GFN1-xTB (tight binding) predicts that monoclinic ordered W₀.₇₅Mo₀.₂₅S₀.₅Se₁.₅ (Pm, no. 6) (+3% uniaxial strain along [010]) (remark: doubtful) has a conduction-band effective mass of 0.90 m_e.

BLYP predicts that MgNiFe4O8 (R3m) (-2.4% biaxial strain in the (0001) plane) (remark: not the ground state) has a magnetization M of 1.24 μ_B/atom. When MgNiFe4O8 (alloy, Fd-3m) is measured, the saturation moment per atom is 0.2132 μB (nanostructure, 5 K, SQUID saturation magnetization).

RPBE gives CaFeO2 (P4/mmm) an average DOS within approximately ±0.2 eV of the Fermi level of 0.444 states/eV per atom, a Fermi-surface average of vF of 3.412 10⁵ m/s, a degree of spin polarisation around EF of -67.25 % and a highest spin moment of any atom of 2.773 μ_B.

PBE+D3(BJ) gives trigonal yttrium orthoscandate (P3m1, no. 156) (remark: without LO-TO splitting) a maximum zone-center phonon frequency (no LO-TO splitting) of 552 cm^-1.

r2SCAN gives cubic niobium monophosphide (Fm3̄m, no. 225) an average DOS within approximately ±0.2 eV of the Fermi level of 0.707 states/eV per atom and a Fermi-surface average of vF of 7.276 10⁵ m/s.

GFN1-xTB (tight binding) predicts that trigonal ordered WS₀.₅Se₁.₅ (P3̄m1, no. 164) (at 1 GPa) has a volume per atom of 18.0 Å3/atom.

PET-MAD-S 1.6 (machine-learned potential) gives B1 rubidium fluoride (remark: without LO-TO splitting) a maximum zone-center phonon frequency (no LO-TO splitting) of 160 cm^-1. Experimentally, it has a highest zone-centre phonon of 156 cm⁻¹ (far-infrared reflection).

PBEsol gives monoclinic TiWO₅ (C2, no. 5) (on the lattice of HfWO5) a hole effective mass (harmonic mean over directions) of 2.372 m_e.

PBE predicts that tetragonal Sr₂MnFeO₆ (P4/mmm, no. 123) (+0.75% biaxial strain in the (001) plane) (remark: doubtful) has an average DOS within approximately ±0.2 eV of the Fermi level of 0.144 states/eV per atom and a degree of spin polarisation around EF of 22.90 %.

r2SCAN predicts that monoclinic In₄Ga₂As₃Sb₃ (C2, no. 5) has a lattice parameter a of 18.47 Å, a b-axis lattice constant of 6.208 Å, a lattice constant c of 6.184 Å, a mass per unit volume of 5.567 g/cc, a mean nearest-neighbour distance of 2.587 Å and a conventional-cell β of 90.45 °.

PBEsol predicts that tetragonal ordered SrHf₀.₅Ti₀.₅O₃ (P4/mmm, no. 123) has a formation energy per atom of -3.30 eV per atom.

SevenNet-0 (machine-learned potential) predicts that trigonal ordered Al₀.₂₅Ga₀.₇₅Sb (P3m1, no. 156) (at 6 GPa) has a volume per atom of 27.1 Å3/atom.

PBE predicts that monoclinic Hf₂Ti₂VN₅ (C2/m, no. 12) (-1% biaxial strain in the (001) plane) has an average DOS within approximately ±0.2 eV of the Fermi level of 0.365 states/eV per atom.

LDA predicts that rhombohedral Rb₂LiLuCl₆ (R3̄m, no. 166) (on the lattice of Cs2LiLuCl6) has a theoretical band gap Eg of 4.99 eV.

PBEsol predicts that trigonal Ag₂PdAl (P3m1, no. 156) (at 2.5 GPa) has a theoretical band gap Eg of 0.00 eV.

PBEsol predicts that WC-type MoN (P-6m2) (-1% biaxial strain in the (10-10) plane) has a volume per atom of 9.8 Å3/atom. In experiments on unstrained MoN (P63mc), the volume is 10.01 Å³/atom (diffraction).

PBEsol predicts that rhombohedral Fe₂Co₄TlGa (R3̄m, no. 166) has a theoretical band gap Eg of 0.00 eV.

PBE+SOC predicts that Heusler ZrCu₂Al (Fm3̄m, no. 225) has a theoretical band gap Eg of 0.00 eV.

rSCAN gives SrBaHfTiO6 (P4/mmm) a theoretical Eg^dir of 2.511 eV.

PBE predicts that hexagonal ScAuZn (P6₃/mmc, no. 194) has a volume per atom of 18.2 Å3/atom.

r2SCAN predicts that Sc2O3 (P42/mcm) has a theoretical band gap Eg of 0.82 eV. Measurements on Sc2O3 (Ia-3) find a band gap of 6.0 eV (approximate).

TPSS gives rhombohedral Cs₂TiBr₃I₃ (R3m, no. 160) (on the lattice of Cs2ZrBr3I3) a theoretical band gap Eg of 1.19 eV.

SevenNet-l3i5 (machine-learned potential) gives triclinic CsAlSiO₄ (P1, no. 1) a K0 of 48 GPa. Measurements on CsAlSiO4 (ABW framework type zeolite, orthorhombic, Pna21) find a bulk modulus of 42 GPa (298 K, third-order Birch-Murnaghan fit, synchrotron powder X-ray diffraction).

vdW-DF-cx gives magnetite (Fe3O4) (Fd-3m) (remark: not the ground state) an average DOS within approximately ±0.4 eV of the Fermi level of 1.036 states/eV per atom, a degree of spin polarisation around EF of -26.99 % and a highest spin moment of any atom of 3.858 μ_B. When Fe3O4 (Fd-3m) is measured, the ordered moment is 3.82 μB (for Fe, A site, polarized neutron diffraction).

GW (G0W0@PBE) predicts that rhombohedral ordered LiTa₀.₅Nb₀.₅O₃ (R3, no. 146) has a theoretical band gap Eg of 5.05 eV.

PET-MAD-S 1.6 (machine-learned potential) gives SrMgF4 (Pmn21) a volume per atom of 12.4 Å3/atom. Experiment gives SrMgF4 (P21) a volume of 13.31 Å³/atom (298 K, diffraction).

PBEsol predicts that cubic lanthanum gallium oxide (at 2 GPa) has a lowest q = 0 optical phonon frequency ν_opt (minus sign if imaginary) of 79.54 cm^-1.

PBEsol predicts that MgTiAgTl (F-43m) has a density of states at the Fermi level of 0.645 states/eV per atom and a Fermi-surface average of vF of 2.770 10⁵ m/s.

PBEsol predicts that hexagonal AgAl (P6̄m2, no. 187) (+2% biaxial strain in the (0001) plane) has an εzz (z normal to the (0001) plane) of -1.814 %.

PBE gives tetragonal Pb₂TiSnO₆ (P4/mmm, no. 123) (at 6 GPa) a volume per atom of 12.8 Å3/atom.

GW (G0W0@PBEsol) predicts that α-quartz silicon(IV) oxide has a theoretical band gap Eg of 8.83 eV. In experiments on SiO2 (P3221), the band gap is 9.0 eV (quartz, approximate).

PBEsol predicts that cubic CuAl₃ (Pm3̄m, no. 221) has a lowest q = 0 optical phonon frequency ν_opt (minus sign if imaginary) of 113.6 cm^-1.